When cesium rubidium potassium iodide (CsRbK2I4) in P2/m, no. 10 is calculated with TPSS, the orientationally averaged effective hole mass (harmonic average) is 1.230 m_e. In experiments on PbTiO3 (P4mm), the volume is 12.62 Å³/atom (298 K, diffraction). When macedonite (PbTiO3) is calculated with HSE06 (remark: doubtful: it relaxed to a cell whose proportions differ from the given one's by over 8%), the mean atomic volume is 13.5 Å^3/atom. When solid hydrogen peroxide (HO) in P41212 (at 2 GPa) is calculated with vdW-DF-cx, the lowest zone-center optical phonon frequency (negative if imaginary) is 124.1 cm⁻¹. We ran r2SCAN+D3(BJ) on CsNa2SbO4 in I-42m, no. 121 and found that its static dielectric constant is 6.2. We ran HSE06 on barium calcium copper phosphide (BaCaCu2P2) in P-3m1, no. 164 and found that its bulk modulus is 68 GPa. We ran PET-OMAD-S (machine-learned potential) on CdAlPSe in R3m, no. 160 and found that its bulk modulus is 66 GPa. We ran LDA on cesium lithium cadmium sulfide (CsLiCdS2) in P3m1, no. 156 and found that its ΔE_f is -1.13 eV atom⁻¹. When Ga4NP2Bi in R3m is calculated with PBEsol, the mean atomic volume is 20.2 Å^3/atom.